DFT results

La2PdSn in Amm2
functional: DFT (r2SCAN)
real part ε_1 of the complex permittivity for 633 nm light: -0.23
dielectric loss factor ε″ at 633 nm wavelength: 17

NbSb₂ in I4/mcm, #140
functional: DFT (r2SCAN)
avg. Bader charge (Nb): 0.82 e
avg. Bader charge (Sb): -0.41 e

ZnAl in Cm
functional: DFT (r2SCAN)
elastic tensor component C44: 45.1 GPa
elastic tensor component C55: 25.1 GPa
elastic tensor component C66: 24.2 GPa
elastic tensor component C15: 13.2 GPa
elastic tensor component C25: -10.3 GPa
elastic tensor component C35: -12.6 GPa

Cs₅PtSb₂ in R-3m, #166
functional: r2SCAN+rVV10
Sb 5p orbital occupancy per atom: 4.4
occupied Sb 5p band centre relative to E_F: -1.35 eV

YNi₄ZnSn₂ in R-3m, #166
functional: DFT (r2SCAN)
ħω_p: 4.81 eV
Fermi-surface rms average of v_F: 5.10 ×10⁵ m/s
product of resistivity and mean free path: 11.5 ×10⁻¹⁶ Ω m²
min. plasma freq.: 3.61 eV
maximum plasma energy ħω_p: 5.30 eV
ρλ product along the best axis: 9.50 ×10⁻¹⁶ Ω m²

Ca3Pd2Cu7 in R-3m
functional: DFT (r2SCAN)
mean imaginary part of the interband dielectric function from 800 to 2500 nm: 33

TiNbTe₄ in P2/m, #10
functional: r2SCAN+rVV10
elastic tensor component C46: 0.0 GPa

ZnFe(PO₄)₂ in P2₁/m, #11
functional: r2SCAN+U
V/N: 11.4 Å³ per atom

BaPaPO2 in P4mm
functional: DFT (r2SCAN)
P 3p orbital occupancy per atom: 4.1
occupied P 3p band center relative to the valence band maximum: -1.00 eV
O 2p orbital occupancy per atom: 4.7
occupied O 2p band center relative to the valence band maximum: -4.09 eV

Sc₃IrIn₃Ge₂ in P-62m, #189
functional: DFT (r2SCAN)
ħω_p (intraband, unscreened): 2.80 eV
minimum unscreened ħω_p over polarizations: 2.70 eV
lowest plasmon excitation energy: 14.31 eV
opaque-surface solar absorptance α_sol: 51 %
daylight transmittance of a 10 nm film: 22 %
hyperbolic window width: 0.00 eV

BaSr₂Ge₄ in Immm, #71
functional: DFT (r2SCAN)
calculated VBM–CBM gap: 0.00 eV

PtC₄N₂H₁₆Cl₆ in Immm, #71
functional: r2SCAN+rVV10
V/N: 13.2 Å³ per atom

Al₂SiS in I-42d, #122
functional: r2SCAN + SOC
spin splitting of the valence band: 3 meV
spin-orbit-induced spin splitting in the conduction band: 0.00 meV

Sr₄CaMg₅ in P4/mmm, #123
functional: DFT (r2SCAN)
EFG V_zz (Ca): 0.71 ×10²¹ V/m²
EFG asymmetry (Ca): 0.00
magnitude of C_Q(Ca): 0.697 MHz
highest ν_NQR(Ca): 0.149 MHz

PbLa2Cl8 in C2/m
functional: r2SCAN+rVV10
formation enthalpy: -2.45 eV per atom

(NH4)2MoCl6 in C2/m
functional: r2SCAN+U+rVV10
shortest N–H bond length: 1.02 Å
shortest H–Cl bond length: 2.32 Å
shortest Mo–Cl bond length: 2.38 Å

Rb3I2Br in P-3m1
functional: r2SCAN+rVV10 shifted to the HSE06 gap
absorption threshold for vertical transitions at α = 1 μm⁻¹: 4.92 eV
calculated absorption onset energy minus bandgap: 0.04 eV
absorption threshold for vertical transitions at α = 10 μm⁻¹: 5.92 eV
direct-transition absorption coefficient α(589 nm): 0.00 per μm
ideal PCE at 0.5 μm absorber thickness (direct transitions only): 0.0 %

LaAuBi in R-3m, #166
functional: r2SCAN+rVV10
worst-axis ρ_0λ: 39.4 ×10⁻¹⁶ Ω m²

Ca₃Co₂Sn₇ in Cmmm, #65
functional: DFT (r2SCAN)
Fermi-level DOS including spin-orbit effects: 0.60 per eV per atom

Sc₅Ni₂ in C2/c, #15
functional: DFT (r2SCAN)
interband contribution to ε_2 at 0.5 eV: 50
interband contribution to ε_2 at 0.75 eV: 30
interband contribution to ε_2 at 1 eV: 24
interband contribution to ε_2 at 1.25 eV: 25
interband contribution to ε_2 at 1.5 eV: 24
interband contribution to ε_2 at 2 eV: 18

InSbF₄ in P2₁/c, #14
functional: r2SCAN+rVV10
magnitude of C_Q(Sb): 451 MHz
highest ν_NQR(Sb): 135 MHz

La₄Au in I4/mmm, #139
functional: DFT (r2SCAN)
modulus of elasticity in shear: 19.3 GPa
elastic modulus: 49.3 GPa
Poisson's ratio: 0.28
calculated density: 7.37 g cm⁻³
bulk modulus (K): 36.7 GPa
universal anisotropy factor A_U: 0.74

MgRu₂Sn in Fm-3m, #225
functional: DFT (r2SCAN)
ħω_p: 6.48 eV
Fermi-surface rms average of v_F: 5.54 ×10⁵ m/s
product of resistivity and mean free path: 7.07 ×10⁻¹⁶ Ω m²
transport spin polarisation: -7 %

La₄GeS₃ in R-3m, #166
functional: hybrid DFT (HSE06)
calculated VBM–CBM gap: 0.00 eV

Pd₇Cu₂Ag₃ in Fmmm, #69
functional: DFT (r2SCAN)
mean Bader atomic volume of palladium: 15.8 Å3
mean Bader atomic volume of copper: 11.8 Å3
mean Bader atomic volume of silver: 15.1 Å3

chrysene (C₁₈H₁₂)
functional: r2SCAN+rVV10
formation enthalpy: 0.01 eV per atom
observed: formation enthalpy 145 kJ/mol (298.15 K, combustion calorimetry)

LaAu₂Ga₂ in P4/nmm, #129
functional: DFT (r2SCAN)
EFG V_zz (La): 4.73 ×10²¹ V/m²
EFG asymmetry (La): 0.00
magnitude of C_Q(La): 23.6 MHz
highest ν_NQR(La): 5.05 MHz

Cs₃K₂ScF₉ in P-3m1, #164
functional: DFT (r2SCAN)
formation enthalpy: -3.14 eV per atom

SrMnPdGe2 in I-4m2
functional: DFT (r2SCAN)
modulus of elasticity in shear: 46.4 GPa
elastic modulus: 116 GPa
Poisson's ratio: 0.25
calculated density: 6.61 g cm⁻³
bulk modulus (K): 78.1 GPa
universal anisotropy factor A_U: 0.19

C6H28As4N2O20Zn4 in P-1
functional: r2SCAN+rVV10
hole effective mass at 11° from [1−10]: 9.0 m_0
hole effective mass at 22° from [110]: 10 m_0

Sr₂SiS₄ in P2₁/m, #11
functional: hybrid DFT (HSE06)
calculated E_g (direct): 4.16 eV
calculated energy gap including spin-orbit interaction: 3.95 eV
observed: band gap 4.35 eV (monoclinic P21/m, powder, diffuse reflectance)

Mg₂Co₅InB₂ in P4/mbm, #127
functional: DFT (r2SCAN)
shortest Co–B bond length: 2.01 Å
shortest Mg–B bond length: 2.57 Å
shortest Co–In bond length: 2.60 Å